Calculated properties

Calculations on a (001)-oriented orthorhombic ZrPdIn₂ surface [Cmcm] (3.5 Å thin film) with DFT (PBEsol) yield a theoretical band gap of 0.00 eV.
Calculations on a neutral Ru-on-W antisite defect in orthorhombic TiNbWRu [Pmmm] (32-atom supercell) with DFT (PBEsol) yield an average DOS within approximately ±0.4 eV of the Fermi level of 0.560 states/eV per atom.
Calculations on tetragonal ordered CoPtNi₂Si₀.₅Ge₁.₅ [I4mm] with r2SCAN meta-GGA yield a formation energy of -0.27 eV atom⁻¹.
With r²SCAN+rVV10, we obtain for a (110)-oriented orthorhombic BaYNO surface [Pca2₁] (10.9 Å thin film) a theoretical band gap of 1.17 eV.
Calculations on Ta substituting for Zr (next to 3 Bi, 3 Ga and 2 Zr) in Zr10Ga3Bi3 [P-62m] (10% Ta) with DFT (PBEsol) yield an average DOS within approximately ±0.4 eV of the Fermi level of 0.647 states/eV per atom.
Calculations on Hf3PtSe8 [C2/m] with HISS yield a theoretical band gap of 1.27 eV.
With DFT (PBEsol), we obtain for a neutral In-on-Pd antisite (site 1 of 2) in CaPd6In6 [C2/m] (26-atom cell, from the pure elements) a defect formation energy of 0.81 eV.
With r²SCAN+D3(BJ)-ATM, we obtain for a (110)-oriented tetragonal MgY₂Au surface [P4/mmm] (12.9 Å thin film) an average DOS within approximately ±0.2 eV of the Fermi level of 0.874 states/eV per atom.
With SevenNet-l3i5 (machine-learned potential), we obtain for orthorhombic ZrCoCu₂ [Fmmm] a single-crystal elastic constant C44 of 57.48 GPa, a VRH Poisson's ratio of 0.409, a polycrystalline longitudinal elastic wave velocity vl of 4.753 km/s, a transverse acoustic velocity vT in polycrystalline form of 1.862 km/s and a ΘD (elastic) of 261.9 K.
With PET-OMAD-S (machine-learned potential), we obtain for the (100) surface of CaAuIn [Pnma] (10.9 Å film) a surface energy of 0.80 J/m^2.
Calculations on trigonal SnB₂O₃F₂ [P31m] with r²SCAN+rVV10 yield a hole effective mass mh* harmonically averaged over directions of 1.530 mₑ, a polycrystalline shear modulus in the Voigt-Reuss-Hill approximation of 58.28 GPa, a VRH-averaged elastic modulus E of 138.9 GPa, a single-crystal elastic constant C11 of 257.5 GPa and a single-crystal elastic constant C12 of 68.28 GPa.
Calculations on a 2D form of trigonal CdAt₂ [P3̄m1] (3 ML) with rev-vdW-DF2 yield an electron affinity (EA) of 4.48 eV.
With HSE06+D3(BJ), we obtain for a 2D form of orthorhombic HBiSe₂O₆ [Cmc2₁] (3 ML) (remark: doubtful) an electron affinity (EA) of 2.45 eV.
With OFR2, we obtain for C substituting for N in ScZrN [P3m1] (1 in 9) an average DOS within approximately ±0.4 eV of the Fermi level of 0.742 states/eV per atom.
Calculations on a (0001) thin film of NbNi₃ (thickness ≈ 13 Å, Ta substituted for the outermost Nb) with HSE06 hybrid DFT yield a work function Φ of 5.06 eV.
Calculations on a (001)-oriented monoclinic KFeCl₄ surface [P2₁/c] (14.6 Å thin film) with MACE-MPA-0 (machine-learned potential) yield a surface energy of 0.04 J/m^2.
With OFR2, we obtain for a Br-on-N substitution in cubic GaN (1/16 substitution) (remark: doubtful: it includes the strain energy of another functional's geometry) a substitutional energy of 5.18 eV.
Calculations on tetragonal MgRh₄Ge₆ [I4̄2m] with r2SCAN meta-GGA yield a length of lattice vector a of 6.437 angstrom, a unit-cell parameter c of 9.055 angstrom, a theoretical density of 7.717 g/cm3, a mean NN distance of 2.451 angstrom and a minimum nearest-neighbour distance of 2.392 angstrom.
With HSEsol, we obtain for trigonal Nb₆Si₃S₃TeSe₂ [P31m] an average DOS within approximately ±0.4 eV of the Fermi level of 0.290 states/eV per atom.
With HSE06 hybrid DFT, we obtain for a (100)-oriented tetragonal Sc₂PdCu₂ surface [P4/mbm] (13.7 Å thin film) (remark: doubtful: it includes the strain energy of another functional's geometry) a surface energy of 1.21 J/m^2.
With DFT (PBEsol), we obtain for the (11-20) surface of LaYBi2 [R-3m] (4.5 Å film) a surface energy of 0.87 J/m^2.
Calculations on N substituting for S (site 4 of 4) in K4PdP2S8 [P-1] (1 in 16) with r2SCAN meta-GGA yield a net spin magnetic moment per cell of 1 Bohr magnetons and a maximum local spin moment of 0.457 Bohr magnetons.
Calculations on a Ge-on-Si substitution in cubic SiN₂ [Pa3̄] (1/8 substitution) with mBEEF yield a substitutional energy of 2.68 eV.
With HSE06 hybrid DFT, we obtain for the (010) surface of Li2NbO3 [C2/m] (4.4 Å film) an ionization energy of 5.50 eV.
Calculations on a B-on-C substitution (next to 4 Si) in orthorhombic SnSi₅C₆ [C222] (1/12 substitution) with HSE06 hybrid DFT (remark: doubtful: it includes the strain energy of another functional's geometry) yield a substitutional energy of 2.39 eV.
With SG4, we obtain for alpha-WB [I4₁/amd] a theoretical band gap of 0.00 eV. Experiment gives WB (I41/amd) a band gap of 0 eV (a metal, no gap).
With r2SCAN meta-GGA, we obtain for a (001)-oriented orthorhombic Ni₃Sn surface [Pmmn] (4.5 Å thin film) a work function Φ of 4.67 eV.
With HSE06 hybrid DFT, we obtain for a neutral Si-on-B antisite defect (9-fold site) in orthorhombic Fe₆B₂Si [Immm] (36-atom supercell, referenced to the pure elements) (remark: doubtful: it includes the strain energy of another functional's geometry) a defect formation energy of 2.96 eV.
With HSE06 hybrid DFT, we obtain for a (112̄0)-oriented rhombohedral Pt₃Ag surface [R3̄m] (6.9 Å thin film) a work function Φ of 4.63 eV.
Calculations on H substituting for O (2-fold site) in MgV2O6 [C2/m] (1 in 36) with HISS (remark: doubtful: this method may have relaxed the cell to another structure than the given one) yield a theoretical largest energy gap near the Fermi level of 3.627 eV and a theoretical occupied-unoccupied gap of 3.627 eV.
With r²SCAN+rVV10, we obtain for cubic MnRuIrGe [F4̄3m] a cell volume per atom of 13.5 Å3/atom.
With r2SCAN meta-GGA, we obtain for an Al-on-Ge substitution (4-fold site) in a sheet of Ge₂Te₃ (25% Al doping) a work function Φ of 5.10 eV.